DFT results

| Crystal | Symmetry | Case | Theory | Remark | Result | measured |
|---|---|---|---|---|---|---|
| SrB3O5F | P21, no. 4 | - | hybrid DFT (HSE06) | - | theoretical least direct gap 9.30 eV; theoretical band gap with spin-orbit coupling 8.94 eV | - |
| Nb3Si2Se4S2F6 | P3, no. 143 | - | optB86b-vdW | - | volume 18.9 Å³ per atom | - |
| ordered BeTe0.5Se0.5 | Pmc21, no. 26 | (130) face | r²SCAN+rVV10 | - | surface energy 0.55 J/m² | - |
| TaPt5Be | P4/mmm, no. 123 | - | DFT (r2SCAN) | - | formation energy -0.73 eV per atom | - |
| TiV2Tc2Co | P-3m1, no. 164 | - | DFT (r2SCAN) | - | magnetic moment 0.23 μB per atom | - |
| Cd2SiO3F2 | Cmc21, no. 36 | - | hybrid DFT (HSE06) | - | magnetic moment 0.00 μB per atom | - |
| Sc2HfGa | P-3m1, no. 164 | - | DFT (r2SCAN) | the magnetic order is undecided | largest atomic moment 0.44 μB; magnetisation 0.12 T; size of the spin polarisation at Fermi level 61 %; lead of parallel spins over the best other order 0.0 meV per magnetic atom | - |
| PdIn11W12O48 | Cm, no. 8 | - | r²SCAN+U | - | formation energy -2.02 eV per atom | - |
| Zr6AgAu2 | Fmmm, no. 69 | - | DFT (r2SCAN) | - | shear modulus 45 GPa; Young's modulus 121 GPa | - |
| TlAg6Cu6Al11S24 | C2 | temperature: 300, carriers: electrons, doping: 19 | DFT (r2SCAN) | - | polar phonon's effective energy 40 meV; longitudinal modulus, as AMSET was given it 113 GPa | - |
| RbLi2Te | R3m | - | r²SCAN+rVV10 | - | largest atomic moment 0.07 μB; magnetisation 0.00 T; size of the spin polarisation at Fermi level 0.00 % | - |
| Fe2CoB3 | P-1, no. 2 | (120) face | DFT (r2SCAN) | - | work function 5.11 eV | - |
| HgIn14Ge6S28 | P-1, no. 2 | - | r²SCANh | - | theoretical band gap 1.65 eV | - |
| WAlSi | Fdd2, no. 43 | - | DFT (r2SCAN) | - | volume 14.2 Å³ per atom | - |
| breyite (CaSiO3) | P-1 | - | G₀W₀@r²SCAN | - | theoretical excess of the least direct gap over the band gap by G0W0, before the exciton 0.00 eV | - |
| Ce2W3O12 | C2/c, no. 15 | - | hybrid DFT (HSE06) | - | volume 15.1 Å³ per atom | volume = 14.71 Å³/atom (diffraction) |
| Li12Pt9Al26Si | P-3m1, no. 164 | - | BEEF-vdW | - | theoretical band gap 0.00 eV | - |
| Cr4O5F2 | P-1 | - | r²SCAN+U+rVV10 | - | formation energy -2.47 eV per atom | - |
| Cs2Pd9Pt4Rh2Te30 | P-31m | - | r²SCAN+rVV10 | - | density 8.03 g/cm³; energy above competing phases 28 meV/atom; cohesive energy 3.68 eV/atom; states at Fermi level 0.35 per eV per atom | - |
| ScReC2 | R3m | - | DFT (r2SCAN) | - | magnetic moment 0.00 μB per atom | - |
| K2NiC2 | P-3m1, no. 164 | (10-10) face | DFT (r2SCAN) | - | adsorption energy of whole H2 in r2SCAN -0.08 eV | - |
| ilmenite NiTiO3 | R-3 | (10-14) surface, on: cation | r²SCAN+U | - | adsorption energy of NH3 on a metal or metalloid ion -1.19 eV | - |
| ordered In0.25Ga0.75Te | P21/c, no. 14 | - | r²SCAN+rVV10 | - | formation energy -0.41 eV per atom | - |
| V14Cd3C7 | R3m, no. 160 | - | DFT (r2SCAN) | - | formation energy -0.45 eV per atom | - |